First-principles data

At the GGA-PBE level, PbGe2Se3 (P-3m1, trigonal) (on the lattice of PbSn2Se3) (remark: without LO-TO splitting) shows a highest-frequency Γ mode without LO–TO splitting of 147 1/cm.

At the MACE-MPA-0+D3(BJ) (machine-learned potential) level, ZnSnPAs (I212121, orthorhombic) (remark: without LO-TO splitting) shows a highest-frequency Γ mode without LO–TO splitting of 324 1/cm.

According to DFT-LDA, Tl2Cu2Cl3Br3 (Cm, monoclinic) (remark: without LO-TO splitting) has a highest-frequency Γ mode without LO–TO splitting of 267 1/cm.

At the GGA-PBEsol level, Pb2HfZrO6 (P4/mmm) (at 6 GPa) (remark: without LO-TO splitting) shows a highest-frequency Γ mode without LO–TO splitting of 808 1/cm.

According to SevenNet-0 (machine-learned potential), GaPNSb (P3m1, trigonal) (remark: doubtful: it relaxed to a cell whose proportions differ from the given one's by over 8%; without LO-TO splitting) has a highest-frequency Γ mode without LO–TO splitting of 823 1/cm.

According to GGA-PBEsol, ScBAl2N4 (P-42m, tetragonal) (remark: without LO-TO splitting) has a highest-frequency Γ mode without LO–TO splitting of 767 1/cm.

According to PET-OMat-S (machine-learned potential), InCu3O2 (indium copper oxide) (R-3m, rhombohedral) (at 7.5 GPa) (remark: without LO-TO splitting) has a highest-frequency Γ mode without LO–TO splitting of 596 1/cm.

When unstrained SiO2 (P3221) is measured, the highest zone-centre phonon is 1157 cm⁻¹ (1.5 K, infrared reflectivity fit). At the GGA-PBE level, α-quartz silicon(IV) oxide (+2.4% biaxial strain in the (0001) plane, other dimensions held) (remark: without LO-TO splitting) shows a highest-frequency Γ mode without LO–TO splitting of 1147 1/cm.

When unstrained SiC (3-layer polytype, F-43m) is measured, the highest zone-centre phonon is 795 cm⁻¹ (Raman). According to GFN1-xTB (tight binding), wurtzite carborundum (+1.5% biaxial strain in the (0001) plane, other dimensions held) (remark: without LO-TO splitting) has a highest-frequency Γ mode without LO–TO splitting of 694 1/cm.

According to PET-MAD-S 1.6 (machine-learned potential), TiTaC2 (titanium tantalum carbide) (P4/mmm, tetragonal) (remark: without LO-TO splitting) has a highest-frequency Γ mode without LO–TO splitting of 572 1/cm.

Experiment gives BaTiO3 (R3m) a highest zone-centre phonon of 522 cm⁻¹ (single crystal, Raman scattering). At the rigid-ion Morse (force field) level, rhombohedral BaTiO3 (R3m) (remark: doubtful; without LO-TO splitting) shows a highest-frequency Γ mode without LO–TO splitting of 644 1/cm.

According to GGA-PBEsol, ScYO3 (scandium yttrium oxide) (R3c, rhombohedral) (on the lattice of ScBiO3) (remark: without LO-TO splitting) has a highest-frequency Γ mode without LO–TO splitting of 576 1/cm.

According to SevenNet-0 (machine-learned potential), GeSi3O8 (C2/m, monoclinic) (-2.4% biaxial strain in the (001) plane, other dimensions held) (remark: without LO-TO splitting) has a highest-frequency Γ mode without LO–TO splitting of 984 1/cm.

According to SevenNet-0+D3(BJ) (machine-learned potential), LuScSi2O7 (C2) (remark: without LO-TO splitting) has a highest-frequency Γ mode without LO–TO splitting of 1081 1/cm.

At the DFT-LDA level, rock-salt lanthanum monosulphide (remark: without LO-TO splitting) shows a highest-frequency Γ mode without LO–TO splitting of 273 1/cm.

At the SevenNet-l3i5 (machine-learned potential) level, Mn2FeSi (manganese iron silicide) (Fm-3m, cubic) (remark: not the ground state; without LO-TO splitting) shows a highest-frequency Γ mode without LO–TO splitting of 327 1/cm.